Relaxed structures from a DFT study of interstitial Si in ZnS (F-43m)

They can include metastable forms and reference structures, such as a clean host or a free molecule. Learned potentials proposed many of the starting structures, and made any amorphous part.

A periodic cell (S27SiZn27, charge +3, net moment 1 μB), relaxed in HSE06:
55
Lattice="-8.0852 0 8.0852 0 8.0852 8.0852 -8.0852 8.0852 0" pbc="T T T"
Zn -2.692 2.749 0.074
Zn -0.071 2.746 2.689
Zn -5.373 8.071 2.711
Zn -2.849 0.175 2.85
Zn -5.327 2.762 2.759
Zn -8.118 5.448 2.904
S -4.043 4.17 4.045
S -6.745 6.816 4.081
S -9.436 9.508 4.083
Zn -5.237 0.174 5.238
Zn -2.76 2.759 5.325
Zn -8.015 2.747 5.396
Zn -10.755 5.437 5.415
Zn -5.421 5.458 5.419
Zn -8.109 8.144 5.429
Zn -2.713 8.069 5.371
S -9.431 6.78 6.744
S -4.084 6.817 6.744
S -12.089 9.509 6.733
S -6.732 9.475 6.732
S -6.75 4.091 6.752
S -9.405 12.259 6.766
Zn -5.397 2.745 8.015
Zn -13.267 5.447 8.051
Zn -2.904 5.449 8.113
Zn -8.085 5.465 8.085
Zn -10.744 8.146 8.064
Zn -5.43 8.145 8.109
Zn -8.086 10.701 8.083
Zn -8.082 13.609 8.087
Si -8.09 16.127 8.086
S -14.936 9.327 9.322
S -9.418 4.094 9.42
S -12.089 6.814 9.424
S -6.741 6.779 9.431
S -9.437 9.476 9.439
S -4.082 9.508 9.44
S -6.763 12.257 9.409
S -12.171 12.109 9.453
S -9.55 14.976 9.551
Zn -8.062 8.146 10.743
Zn -5.415 5.436 10.754
Zn -10.754 5.455 10.75
Zn -10.788 10.797 10.784
S -9.426 6.814 12.085
S -12.128 9.441 12.13
S -6.731 9.51 12.09
S -14.802 12.109 12.084
S -12.128 14.803 12.129
S -9.455 12.105 12.172
Zn -8.054 5.45 13.266
Zn -13.471 10.798 13.469
S -14.702 14.97 14.704
S -12.082 12.106 14.8
S -9.325 9.333 14.937

A periodic cell (S27SiZn27, charge +2), relaxed in HSE06 with forces of up to 0.11 eV/Å left:
55
Lattice="-8.0852 0 8.0852 0 8.0852 8.0852 -8.0852 8.0852 0" pbc="T T T"
Zn -5.339 2.876 2.649
Zn -5.389 8.047 2.66
Zn -2.78 0.161 2.776
Zn -8.181 5.314 3.049
S -4 4.205 3.997
S -6.759 6.782 4.055
S -9.414 9.523 4.055
Zn -5.179 0.313 5.183
Zn -2.65 2.877 5.332
Zn -7.985 2.688 5.428
Zn -10.792 5.431 5.403
Zn -5.391 5.464 5.388
Zn -2.665 8.05 5.389
Zn -8.09 8.153 5.403
S -6.725 4.097 6.728
S -9.425 6.78 6.708
S -6.739 9.487 6.74
S -11.998 9.585 6.696
S -4.061 6.784 6.759
S -9.366 12.358 6.809
Zn -5.426 2.685 7.985
Zn -13.358 5.498 8.001
Zn -10.718 8.172 8.038
Zn -10.745 2.745 8.114
Zn -8.055 5.481 8.052
Zn -5.406 8.155 8.092
Zn -8.069 10.81 8.068
Zn -3.062 5.315 8.182
Zn -8.48 13.944 8.47
S -14.9 9.318 9.249
S -9.38 4.088 9.379
S -12.073 6.815 9.379
S -6.708 6.777 9.425
S -9.413 9.514 9.414
S -4.054 9.528 9.414
S -6.803 12.357 9.366
S -12.305 11.961 9.51
S -10.039 14.351 10.035
Zn -8.118 2.747 10.747
Zn -10.706 5.484 10.709
Zn -8.036 8.174 10.716
Zn -5.402 5.436 10.796
Zn -10.807 10.748 10.808
S -6.695 9.583 12.008
S -9.376 6.823 12.077
S -12.145 9.365 12.143
S -14.811 12.111 12.113
S -12.152 14.848 12.158
S -9.504 11.963 12.302
Zn -8.005 5.495 13.354
Zn -13.462 10.78 13.463
S -14.564 15.071 14.56
S -12.113 12.112 14.815
S -9.247 9.315 14.902
Si -15.942 16.066 15.943

A periodic cell (S27SiZn27, charge +1, net moment 1 μB), relaxed in HSE06 with forces of up to 0.11 eV/Å left:
55
Lattice="-8.0852 0 8.0852 0 8.0852 8.0852 -8.0852 8.0852 0" pbc="T T T"
Zn -5.534 5.53 0.053
Zn -7.928 5.487 2.545
Zn -0.114 2.686 2.663
Zn -2.751 5.4 2.697
S -4.075 4.04 4.046
S -6.727 6.774 4.042
S -9.499 9.409 4.05
Zn -9.743 5.327 5.324
Zn -7.956 2.59 5.423
Zn -2.737 2.709 5.397
Zn -5.4 5.404 5.39
Zn -0.102 5.395 5.394
Zn -8.067 8.148 5.361
Zn -2.747 8.087 5.385
Zn -5.609 10.658 5.359
Zn -5.467 0.021 5.485
S -4.067 6.742 6.746
S -6.731 4.039 6.753
S -12.161 9.441 6.752
S -6.809 9.389 6.814
S -9.482 12.116 6.758
S -9.307 6.833 6.853
Zn -2.732 5.395 8.081
Zn -10.85 8.126 8.119
Zn -5.403 8.066 8.105
Zn -0.096 8.153 8.085
Zn -13.487 10.785 8.116
Zn -8.153 10.79 8.118
Zn -2.766 10.8 8.056
Zn -8.041 5.36 8.155
S -9.512 4.053 9.397
S -12.171 6.757 9.439
S -4.044 9.409 9.435
S -14.882 9.453 9.432
S -12.148 12.139 9.443
S -6.703 12.092 9.39
S -9.465 14.821 9.431
S -6.774 6.757 9.461
S -9.484 9.431 9.457
Zn -5.507 5.344 10.74
Zn -13.499 8.137 10.764
Zn -8.144 8.097 10.799
Zn -10.824 10.826 10.831
Zn -5.391 10.774 10.783
Zn -10.803 16.144 10.785
S -9.009 11.952 11.877
S -9.497 6.742 12.124
S -6.699 9.368 12.107
S -14.96 12.108 12.123
S -12.177 9.439 12.151
S -12.267 14.82 12.197
Si -11.894 12.67 12.837
S -9.499 9.484 14.787
S -14.951 14.853 14.827
S -12.451 12.109 14.908

A periodic cell (S27SiZn27), relaxed in HSE06:
55
Lattice="-8.0852 0 8.0852 0 8.0852 8.0852 -8.0852 8.0852 0" pbc="T T T"
Zn -2.796 5.449 2.759
Zn -0.307 2.962 2.999
S -4.039 3.975 4.047
S -6.728 6.733 4.024
S -9.448 9.324 4.053
Zn -5.328 5.451 5.288
Zn -8.059 8.014 5.427
Zn -10.786 10.708 5.386
Zn -5.399 10.751 5.459
Zn -8.134 13.488 5.46
S -6.682 4.114 6.539
S -9.419 6.661 6.749
S -4.007 6.725 6.718
S -12.119 9.326 6.725
S -9.441 12.045 6.732
S -6.736 9.366 6.769
Zn -5.085 2.964 7.783
Zn -0.114 8.021 7.981
Zn -10.712 13.487 8.04
Zn -8.082 5.253 8.088
Zn -10.746 8.01 8.11
Zn -5.4 7.996 8.098
Zn -8.076 10.738 8.098
Zn -2.736 10.754 8.119
Zn -5.4 13.466 8.1
S -6.858 2.984 9.314
S -6.742 6.626 9.43
S -12.146 6.731 9.446
Si -14.825 9.032 9.433
S -9.407 9.363 9.435
S -4.069 9.365 9.434
S -6.733 12.091 9.434
S -11.962 12.152 9.415
S -9.444 14.773 9.432
S -9.632 4.114 9.488
Zn -8.074 7.996 10.771
Zn -5.4 10.738 10.775
Zn -10.709 10.754 10.775
Zn -13.5 13.328 10.76
Zn -8.068 13.462 10.772
Zn -10.825 16.089 10.755
Zn -13.339 8.114 10.914
S -6.737 9.361 12.106
S -9.405 12.118 12.128
S -12.149 14.733 12.107
S -9.454 6.727 12.164
S -12.057 9.489 12.198
S -14.846 12.15 12.295
Zn -8.052 10.754 13.435
Zn -13.5 16.087 13.435
Zn -10.753 8.121 13.505
Zn -10.786 13.437 13.477
S -9.443 9.481 14.812
S -14.831 14.778 14.814
S -12.135 12.113 14.852

A periodic cell (S27SiZn27, charge -1, net moment 1 μB), relaxed in HSE06:
55
Lattice="-8.0852 0 8.0852 0 8.0852 8.0852 -8.0852 8.0852 0" pbc="T T T"
Zn -0.318 0.275 0.325
Zn -5.403 8.04 2.75
Zn -8.142 10.851 2.829
S -4.008 4.001 4.004
S -9.419 9.338 4.03
S -6.721 6.627 4.058
Zn -5.09 0.009 5.097
Zn -10.679 10.791 5.334
Zn -5.401 5.255 5.399
Zn -8.061 8.012 5.382
Zn -2.764 8.035 5.394
S -11.91 9.39 6.625
S -6.723 3.889 6.734
S -9.386 6.62 6.711
S -4.058 6.623 6.723
S -6.709 9.372 6.712
S -9.38 12.114 6.678
S -6.794 0.516 6.843
Zn -10.702 8.03 8.034
Zn -13.514 10.474 8.018
Zn -8.039 10.779 8.035
Zn -10.793 13.351 8.046
Zn -8.054 5.264 8.055
Zn -13.401 5.462 8.107
Zn -5.383 8.01 8.061
Zn -2.814 10.834 8.135
S -12.126 11.948 9.349
S -6.706 6.617 9.39
S -4.027 9.336 9.421
S -9.371 9.396 9.371
S -6.679 12.107 9.382
S -9.401 14.67 9.412
S -9.458 4.021 9.455
S -12.083 6.784 9.456
S -14.88 9.486 9.715
Zn -8.04 8.024 10.696
Zn -5.34 10.781 10.683
Zn -13.437 13.33 10.703
Zn -10.713 16.087 10.715
Zn -10.794 5.413 10.765
Zn -10.738 10.713 10.752
Zn -8.043 13.342 10.801
S -6.622 9.368 11.915
S -11.964 14.629 11.979
S -9.483 6.784 12.058
S -12.131 9.411 12.125
S -9.328 11.934 12.144
S -14.811 12.129 12.142
Zn -8.137 5.484 13.388
Zn -10.688 13.32 13.44
Zn -7.989 10.446 13.538
Zn -13.468 10.774 13.464
Si -14.582 14.633 14.565
S -12.128 12.114 14.807
S -9.704 9.46 14.874

A periodic cell (S27SiZn27, charge -2), relaxed in HSE06:
55
Lattice="-8.0852 0 8.0852 0 8.0852 8.0852 -8.0852 8.0852 0" pbc="T T T"
Zn -2.848 2.809 0.051
Zn -0.361 0.371 0.385
Zn -5.423 8.056 2.748
Zn -0.055 2.855 2.898
S -4.016 4.015 4.003
S -9.414 9.364 4.028
S -6.734 6.626 4.058
Zn -10.712 10.782 5.34
Zn -5.413 5.259 5.407
Zn -8.066 8.022 5.38
Zn -2.78 8.047 5.401
S -11.935 9.334 6.552
S -6.722 3.902 6.741
S -9.384 6.615 6.702
S -4.062 6.621 6.735
S -6.704 9.377 6.713
S -9.406 12.095 6.69
S -6.867 0.546 6.962
Zn -10.741 8.027 8.005
Zn -13.553 10.375 7.967
Zn -8.056 10.766 8.045
Zn -8.05 5.271 8.059
Zn -13.529 5.511 8.065
Zn -5.379 8.017 8.074
Zn -10.806 13.335 8.07
S -12.137 11.887 9.319
S -6.696 6.613 9.4
S -12.131 6.791 9.436
S -9.373 9.355 9.367
S -4.022 9.359 9.42
S -6.689 12.088 9.386
S -9.344 14.66 9.358
S -9.471 4.055 9.474
S -14.896 9.558 9.808
Zn -10.628 16.119 10.637
Zn -8.026 8.02 10.733
Zn -10.723 10.707 10.749
Zn -5.359 10.775 10.708
Zn -13.407 13.303 10.692
Zn -10.827 5.456 10.761
Zn -8.059 13.32 10.809
S -11.779 14.544 11.807
S -6.563 9.315 11.932
S -9.501 6.784 12.077
S -12.141 9.42 12.126
S -9.277 11.866 12.159
S -14.798 12.207 12.195
Zn -13.089 15.941 13.075
Zn -10.652 13.283 13.411
Zn -8.159 5.56 13.524
Zn -13.464 10.802 13.463
Zn -7.909 10.317 13.611
Si -14.474 14.735 14.425
S -12.147 12.165 14.799
S -9.776 9.495 14.883

A periodic cell (S27SiZn27, charge +4), relaxed in DD-RSH-CAM with forces of up to 0.14 eV/Å left:
55
Lattice="-8.0852 0 8.0852 0 8.0852 8.0852 -8.0852 8.0852 0" pbc="T T T"
Zn -2.821 0.158 2.819
Zn -5.302 2.655 2.784
Zn -7.971 5.386 2.925
S -4.041 4.12 4.042
S -9.406 9.464 4.045
S -6.704 6.847 4.067
Zn -5.284 0.153 5.281
Zn -2.788 2.65 5.299
Zn -8.013 2.797 5.38
Zn -10.751 5.458 5.419
Zn -5.396 5.461 5.394
Zn -8.097 8.12 5.425
S -6.739 4.128 6.74
S -9.43 6.786 6.743
S -4.065 6.847 6.704
S -6.702 9.454 6.705
S -9.438 12.138 6.73
S -12.126 9.463 6.765
Zn -5.382 2.792 8.011
Zn -2.933 5.372 7.96
Si -8.08 0.166 8.084
Zn -8.086 5.472 8.085
Zn -10.746 8.121 8.077
Zn -5.423 8.12 8.098
Zn -8.082 10.581 8.084
Zn -8.097 13.394 8.096
Zn -10.792 2.798 8.157
Zn -13.255 5.388 8.193
S -14.922 9.424 9.336
S -9.298 15.025 9.301
S -9.429 4.125 9.43
S -6.741 6.785 9.429
S -4.043 9.468 9.407
S -6.731 12.142 9.442
S -12.15 12.155 9.446
S -12.104 6.841 9.464
S -9.461 9.458 9.465
Zn -8.074 8.121 10.746
Zn -8.159 2.796 10.793
Zn -10.773 5.458 10.772
Zn -5.418 5.458 10.751
Zn -13.444 8.139 10.807
Zn -10.776 10.836 10.774
S -9.463 6.841 12.103
S -12.127 9.52 12.128
S -6.766 9.468 12.126
S -14.807 12.158 12.107
S -9.445 12.158 12.147
S -12.133 14.826 12.135
Zn -8.197 5.382 13.248
Zn -10.807 8.138 13.443
Zn -13.479 10.836 13.479
S -12.108 12.161 14.809
S -9.333 9.422 14.925
S -14.953 15.01 14.956

A periodic cell (S27SiZn27, charge +3, net moment 1 μB), relaxed in DD-RSH-CAM with forces of up to 0.19 eV/Å left:
55
Lattice="-8.0852 0 8.0852 0 8.0852 8.0852 -8.0852 8.0852 0" pbc="T T T"
Zn -2.682 2.74 0.069
Zn -0.067 2.738 2.68
Zn -5.378 8.079 2.706
Zn -2.844 0.172 2.844
Zn -5.334 2.769 2.752
Zn -8.121 5.447 2.91
S -4.044 4.172 4.045
S -6.743 6.821 4.08
S -9.434 9.51 4.083
Zn -5.243 0.171 5.243
Zn -2.753 2.766 5.333
Zn -8.019 2.738 5.405
Zn -10.755 5.432 5.415
Zn -5.422 5.458 5.42
Zn -8.108 8.143 5.429
Zn -2.707 8.078 5.376
S -9.432 6.78 6.742
S -4.083 6.822 6.742
S -12.089 9.511 6.736
S -6.731 9.477 6.731
S -6.752 4.091 6.754
S -9.405 12.268 6.765
Zn -5.405 2.737 8.02
Zn -13.26 5.446 8.047
Zn -2.911 5.448 8.117
Zn -8.085 5.465 8.085
Zn -10.744 8.146 8.065
Zn -5.43 8.145 8.108
Zn -8.086 10.705 8.084
Zn -8.082 13.612 8.086
Si -8.089 16.145 8.087
S -14.945 9.322 9.313
S -9.416 4.093 9.418
S -12.091 6.819 9.427
S -6.74 6.779 9.432
S -9.438 9.478 9.44
S -4.082 9.51 9.437
S -6.763 12.266 9.409
S -12.176 12.1 9.455
S -9.537 14.976 9.537
Zn -10.753 5.456 10.749
Zn -8.062 8.145 10.743
Zn -5.415 5.432 10.755
Zn -10.79 10.794 10.786
S -9.429 6.819 12.086
S -12.128 9.439 12.129
S -6.733 9.512 12.09
S -14.801 12.1 12.078
S -12.128 14.8 12.129
S -9.457 12.097 12.177
Zn -8.05 5.449 13.26
Zn -13.469 10.796 13.467
S -14.716 14.97 14.717
S -12.076 12.098 14.798
S -9.316 9.328 14.946

A periodic cell (S27SiZn27, charge +2), relaxed in DD-RSH-CAM:
55
Lattice="-8.0852 0 8.0852 0 8.0852 8.0852 -8.0852 8.0852 0" pbc="T T T"
Zn -5.335 2.888 2.627
Zn -5.384 8.04 2.663
Zn -2.774 0.147 2.772
Zn -8.186 5.292 3.067
S -4.001 4.195 4.002
S -9.41 9.527 4.041
S -6.772 6.791 4.052
Zn -5.179 0.331 5.183
Zn -2.629 2.885 5.332
Zn -7.98 2.674 5.44
Zn -10.798 5.434 5.403
Zn -5.381 5.483 5.377
Zn -2.664 8.04 5.384
Zn -8.099 8.157 5.405
S -6.709 4.106 6.709
S -9.424 6.775 6.712
S -6.741 9.488 6.741
S -11.997 9.605 6.691
S -4.055 6.791 6.769
S -9.366 12.37 6.808
Zn -5.439 2.676 7.98
Zn -13.357 5.503 7.994
Zn -8.048 5.473 8.049
Zn -10.717 8.181 8.027
Zn -10.73 2.738 8.11
Zn -5.407 8.157 8.098
Zn -8.07 10.812 8.066
Zn -3.078 5.292 8.186
Zn -8.472 13.927 8.465
S -14.9 9.3 9.249
S -9.383 4.099 9.385
S -12.067 6.824 9.366
S -6.712 6.776 9.427
S -9.412 9.513 9.414
S -4.045 9.527 9.413
S -6.807 12.367 9.365
S -12.327 11.943 9.521
S -10.04 14.328 10.034
Zn -8.106 2.738 10.727
Zn -10.714 5.487 10.712
Zn -8.027 8.181 10.719
Zn -5.405 5.434 10.801
Zn -10.807 10.745 10.809
S -6.687 9.604 12
S -9.367 6.823 12.068
S -12.147 9.367 12.147
S -14.82 12.109 12.112
S -12.164 14.852 12.166
S -9.515 11.944 12.327
Zn -7.995 5.505 13.357
Zn -13.462 10.781 13.461
S -14.577 15.099 14.58
S -12.109 12.108 14.818
S -9.254 9.303 14.905
Si -15.959 16.075 15.958

A periodic cell (S27SiZn27, charge +1, net moment 1 μB), relaxed in DD-RSH-CAM:
55
Lattice="-8.0852 0 8.0852 0 8.0852 8.0852 -8.0852 8.0852 0" pbc="T T T"
Zn -5.53 5.544 0.037
Zn -7.912 5.48 2.528
Zn -0.128 2.678 2.654
Zn -2.752 5.404 2.694
S -4.073 4.044 4.045
S -6.744 6.772 4.052
S -9.501 9.41 4.058
Zn -9.699 5.315 5.316
Zn -7.938 2.574 5.415
Zn -2.743 2.705 5.399
Zn -5.405 5.402 5.388
Zn -0.098 5.397 5.396
Zn -2.746 8.077 5.388
Zn -8.071 8.154 5.375
Zn -5.613 10.657 5.354
Zn -13.544 8.092 5.496
S -4.074 6.737 6.748
S -6.747 4.053 6.753
S -12.164 9.44 6.758
S -6.807 9.401 6.82
S -9.477 12.11 6.751
S -9.317 6.836 6.856
Zn -5.41 2.706 8.112
Zn -2.726 5.391 8.074
Zn -10.849 8.125 8.121
Zn -5.402 8.069 8.105
Zn -0.121 8.167 8.095
Zn -8.157 10.789 8.127
Zn -2.774 10.8 8.052
Zn -8.043 5.374 8.167
S -9.519 4.061 9.391
S -12.175 6.762 9.437
S -4.049 9.409 9.441
S -14.88 9.451 9.431
S -12.154 12.149 9.434
S -6.68 12.089 9.371
S -9.469 14.815 9.438
S -6.76 6.762 9.472
S -9.503 9.444 9.468
Zn -5.507 5.342 10.747
Zn -13.504 8.13 10.771
Zn -8.15 8.098 10.791
Zn -10.836 10.836 10.841
Zn -5.392 10.773 10.788
Zn -10.806 16.139 10.792
S -8.983 11.934 11.855
S -9.493 6.743 12.121
S -6.683 9.343 12.099
S -14.973 12.103 12.118
S -12.18 9.432 12.157
S -12.24 14.799 12.219
Si -11.88 12.665 12.834
S -9.503 9.497 14.773
S -14.973 14.874 14.838
S -12.438 12.124 14.889

A periodic cell (S27SiZn27), relaxed in DD-RSH-CAM:
55
Lattice="-8.0852 0 8.0852 0 8.0852 8.0852 -8.0852 8.0852 0" pbc="T T T"
Zn -5.404 5.384 0.018
Zn -2.804 5.455 2.765
Zn -0.315 2.973 3.004
S -4.036 3.968 4.05
S -6.726 6.74 4.016
S -9.445 9.315 4.048
Zn -5.322 5.457 5.28
Zn -8.059 8.008 5.429
Zn -10.787 10.69 5.385
Zn -5.4 10.751 5.467
Zn -8.137 13.489 5.464
S -6.679 4.119 6.527
S -4.004 6.729 6.716
S -12.123 9.317 6.729
S -9.444 12.039 6.729
S -9.416 6.655 6.752
S -6.737 9.363 6.772
Zn -5.08 2.975 7.776
Zn -0.125 8.024 7.97
Zn -10.708 13.488 8.037
Zn -8.083 5.233 8.087
Zn -10.744 8.003 8.11
Zn -5.403 7.989 8.101
Zn -8.077 10.737 8.099
Zn -2.742 10.754 8.122
S -6.862 2.996 9.31
S -6.744 6.615 9.428
S -12.154 6.738 9.449
Si -14.823 9.05 9.435
S -9.406 9.359 9.434
S -4.072 9.363 9.434
S -11.953 12.15 9.414
S -6.732 12.091 9.433
S -9.441 14.776 9.43
S -9.644 4.119 9.49
Zn -8.072 7.989 10.768
Zn -5.4 10.736 10.775
Zn -10.7 10.755 10.774
Zn -13.504 13.308 10.755
Zn -8.064 13.464 10.768
Zn -10.828 16.083 10.755
Zn -13.323 8.121 10.93
S -6.737 9.357 12.104
S -9.4 12.126 12.126
S -12.155 14.725 12.101
S -9.456 6.731 12.168
S -12.048 9.505 12.206
S -14.847 12.148 12.304
Zn -8.048 10.755 13.43
Zn -13.5 16.081 13.433
Zn -10.749 8.127 13.509
Zn -10.787 13.435 13.476
S -9.444 9.496 14.811
S -14.834 14.782 14.818
S -12.139 12.119 14.858

A periodic cell (S27SiZn27, charge -1, net moment 1 μB), relaxed in DD-RSH-CAM:
55
Lattice="-8.0852 0 8.0852 0 8.0852 8.0852 -8.0852 8.0852 0" pbc="T T T"
Zn -0.315 0.278 0.323
Zn -5.406 8.04 2.756
Zn -8.146 10.856 2.834
S -4.007 4.006 4.002
S -9.421 9.332 4.026
S -6.723 6.624 4.06
Zn -5.081 0.024 5.09
Zn -10.674 10.795 5.327
Zn -5.405 5.249 5.403
Zn -8.061 8.01 5.382
Zn -2.771 8.034 5.396
S -11.898 9.393 6.623
S -6.722 3.88 6.735
S -9.385 6.616 6.71
S -4.06 6.62 6.725
S -6.709 9.37 6.712
S -9.378 12.117 6.676
S -6.784 0.533 6.836
Zn -10.696 8.028 8.032
Zn -13.51 10.46 8.02
Zn -8.034 10.782 8.031
Zn -10.796 13.345 8.048
Zn -8.051 5.258 8.052
Zn -13.395 5.466 8.118
Zn -5.383 8.008 8.062
Zn -2.818 10.837 8.138
S -12.131 11.94 9.346
S -6.706 6.613 9.388
S -4.024 9.33 9.422
S -9.366 9.402 9.366
S -6.677 12.11 9.379
S -9.396 14.659 9.407
S -9.461 4.026 9.457
S -12.081 6.798 9.459
S -14.882 9.488 9.721
Zn -8.038 8.022 10.69
Zn -5.335 10.785 10.679
Zn -13.439 13.324 10.704
Zn -10.709 16.074 10.711
Zn -10.796 5.417 10.764
Zn -10.737 10.708 10.752
Zn -8.043 13.336 10.805
S -6.621 9.37 11.904
S -11.963 14.621 11.978
S -9.489 6.797 12.052
S -12.136 9.418 12.129
S -9.323 11.924 12.15
S -14.816 12.137 12.151
Zn -8.153 5.489 13.381
Zn -10.687 13.314 13.442
Zn -7.989 10.432 13.536
Zn -13.472 10.776 13.469
Si -14.595 14.65 14.576
S -12.135 12.12 14.811
S -9.709 9.459 14.875

A periodic cell (S27SiZn27, charge -2), relaxed in DD-RSH-CAM:
55
Lattice="-8.0852 0 8.0852 0 8.0852 8.0852 -8.0852 8.0852 0" pbc="T T T"
Zn -2.852 2.812 0.055
Zn -0.354 0.382 0.38
Zn -5.427 8.056 2.75
Zn -0.059 2.862 2.905
S -4.015 4.022 4
S -9.417 9.359 4.024
S -6.736 6.625 4.06
Zn -10.71 10.787 5.332
Zn -5.417 5.255 5.411
Zn -8.068 8.022 5.381
Zn -2.784 8.046 5.402
S -11.928 9.338 6.547
S -6.722 3.896 6.743
S -9.382 6.612 6.702
S -4.064 6.62 6.737
S -6.704 9.376 6.713
S -9.408 12.095 6.692
S -6.854 0.557 6.953
Zn -10.739 8.024 8.001
Zn -13.546 10.369 7.971
Zn -8.053 10.765 8.043
Zn -8.048 5.266 8.059
Zn -13.535 5.514 8.07
Zn -5.378 8.016 8.077
Zn -10.81 13.333 8.074
S -12.142 11.878 9.318
S -9.331 14.654 9.347
S -6.695 6.61 9.4
S -12.135 6.8 9.433
S -9.37 9.353 9.363
S -4.019 9.354 9.424
S -6.69 12.089 9.386
S -9.474 4.059 9.476
S -14.896 9.566 9.811
Zn -10.623 16.106 10.632
Zn -8.022 8.016 10.733
Zn -5.354 10.779 10.706
Zn -13.414 13.294 10.694
Zn -10.83 5.46 10.756
Zn -10.721 10.699 10.75
Zn -8.061 13.316 10.813
S -11.768 14.526 11.799
S -6.559 9.318 11.927
S -9.507 6.792 12.073
S -12.146 9.425 12.129
S -9.271 11.855 12.167
S -14.807 12.217 12.21
Zn -13.074 15.953 13.063
Zn -10.65 13.273 13.418
Zn -8.174 5.564 13.525
Zn -13.468 10.803 13.468
Zn -7.912 10.314 13.606
Si -14.477 14.747 14.42
S -12.156 12.171 14.807
S -9.779 9.497 14.882

A periodic cell (S27SiZn27, charge +1, net moment 1 μB), relaxed in HSE06:
55
Lattice="-8.0852 0 8.0852 0 8.0852 8.0852 -8.0852 8.0852 0" pbc="T T T"
Zn -5.435 5.457 0.048
Si -6.481 7.363 2.032
Zn -2.554 5.264 2.734
Zn -0.099 2.72 2.812
S -4.109 4.099 4.009
S -7.032 6.746 4.099
S -9.572 9.468 4.069
Zn -2.809 2.763 5.41
Zn -5.465 5.425 5.353
Zn -8.212 8.22 5.435
Zn -5.456 10.815 5.417
Zn -8.106 13.477 5.424
Zn -2.663 8.07 5.451
S -6.747 4.027 6.735
S -9.388 6.702 6.686
S -4.127 6.758 6.699
S -12.165 9.418 6.749
S -6.783 9.459 6.745
S -9.491 12.143 6.742
Zn -10.61 8.175 7.934
Zn -2.817 5.384 8.045
Zn -0.145 8.04 8.019
Zn -5.417 2.68 8.082
Zn -8.089 5.385 8.091
Zn -5.447 8.103 8.086
Zn -8.099 10.84 8.081
Zn -2.761 10.798 8.089
S -11.669 6.524 9.165
S -9.392 3.961 9.405
S -6.767 6.734 9.436
S -4.106 9.442 9.428
S -9.419 9.467 9.437
S -12.199 12.113 9.437
S -9.58 14.813 9.417
S -15.001 9.462 9.476
S -6.776 12.148 9.462
Zn -12.38 7.981 10.697
Zn -10.762 10.854 10.743
Zn -8.283 13.391 10.742
Zn -5.442 5.401 10.792
Zn -8.097 8.093 10.781
Zn -2.794 8.101 10.784
Zn -5.438 10.785 10.775
S -9.434 6.734 12.147
S -6.765 9.435 12.132
S -14.865 12.128 12.15
S -12.178 14.814 12.141
S -12.013 9.522 12.215
S -9.497 12.104 12.181
Zn -5.431 8.091 13.463
Zn -8.099 10.779 13.476
Zn -10.844 13.491 13.497
S -9.473 9.465 14.832
S -12.184 12.131 14.837
S -14.853 14.84 14.826

A periodic cell (S27SiZn27, charge +1, net moment 1 μB), relaxed in DD-RSH-CAM:
55
Lattice="-8.0852 0 8.0852 0 8.0852 8.0852 -8.0852 8.0852 0" pbc="T T T"
Zn -5.449 5.47 0.06
Si -6.448 7.338 2.047
Zn -2.544 5.245 2.719
Zn -8.164 10.785 2.817
S -4.118 4.111 4
S -7.04 6.757 4.091
S -9.585 9.476 4.063
Zn -5.477 5.436 5.345
Zn -2.821 2.775 5.404
Zn -0.037 5.394 5.421
Zn -8.215 8.237 5.429
Zn -5.463 10.817 5.421
Zn -2.666 8.089 5.459
S -6.739 4.022 6.733
S -9.362 6.693 6.674
S -4.133 6.768 6.689
S -12.165 9.423 6.745
S -9.506 12.15 6.747
S -6.786 9.46 6.753
Zn -10.591 8.178 7.906
Zn -2.829 5.396 8.047
Zn -0.129 8.046 8.033
Zn -5.414 2.675 8.088
Zn -8.083 5.372 8.095
Zn -5.451 8.101 8.089
Zn -8.111 10.841 8.082
Zn -2.77 10.801 8.083
S -11.636 6.507 9.127
S -9.376 3.934 9.402
S -6.779 6.742 9.44
S -4.109 9.445 9.427
S -9.436 9.469 9.439
S -12.2 12.116 9.441
S -9.576 14.816 9.417
S -14.954 9.431 9.507
S -6.785 12.145 9.463
Zn -12.313 7.96 10.687
Zn -8.291 13.387 10.745
Zn -5.448 5.404 10.789
Zn -8.11 8.096 10.784
Zn -2.799 8.098 10.781
Zn -5.444 10.782 10.775
Zn -10.771 10.86 10.757
S -9.457 6.739 12.144
S -6.769 9.433 12.134
S -12.178 14.807 12.14
S -12.031 9.523 12.216
S -14.865 12.136 12.151
S -9.502 12.108 12.193
Zn -5.429 8.088 13.46
Zn -8.098 10.779 13.478
Zn -10.85 13.491 13.509
S -9.462 9.468 14.845
S -12.202 12.139 14.844
S -14.86 14.841 14.817

A periodic cell (S27SiZn27, charge +1, atomic moments summing to 0.6 μB), relaxed in r2SCAN:
55
Lattice="-8.0852 0 8.0852 0 8.0852 8.0852 -8.0852 8.0852 0" pbc="T T T"
Si -0.7 1.119 0.677
Zn -2.637 0.053 2.626
Zn -5.365 2.719 2.707
Zn -8.021 5.251 2.824
S -4.034 4.092 4.035
S -6.761 6.784 4.01
S -9.416 9.464 4.036
Zn -7.956 2.817 5.345
Zn -5.354 5.5 5.349
Zn -5.361 0.073 5.361
Zn -2.707 2.711 5.353
Zn -10.776 5.463 5.372
Zn -8.092 8.138 5.393
S -6.709 4.176 6.71
S -9.439 6.79 6.727
S -12.119 9.465 6.725
S -6.73 9.459 6.728
S -9.431 12.113 6.707
S -4.015 6.781 6.754
Zn -5.352 2.811 7.964
Zn -2.833 5.239 8.01
Zn -13.406 5.359 8.104
Zn -8.085 5.496 8.081
Zn -10.777 8.139 8.081
Zn -5.402 8.133 8.086
Zn -8.084 10.795 8.081
Zn -10.853 2.857 8.151
Zn -8.162 15.12 8.164
S -12.161 6.805 9.416
S -6.726 6.787 9.443
S -9.434 9.465 9.436
S -4.052 9.463 9.422
S -14.764 9.654 9.394
S -6.709 12.12 9.43
S -9.457 4.205 9.454
S -12.188 12.086 9.458
S -9.65 14.364 9.637
Zn -8.144 2.858 10.839
Zn -10.82 5.521 10.814
Zn -5.372 5.462 10.772
Zn -13.506 8.133 10.764
Zn -8.085 8.139 10.773
Zn -10.784 10.797 10.784
S -12.144 9.448 12.132
S -6.722 9.462 12.123
S -14.789 12.17 12.116
S -12.111 14.886 12.114
S -9.42 6.8 12.155
S -9.457 12.092 12.192
Zn -8.111 5.362 13.405
Zn -10.787 8.129 13.481
Zn -13.488 10.81 13.47
S -9.398 9.639 14.746
S -14.731 14.699 14.732
S -12.119 12.161 14.784
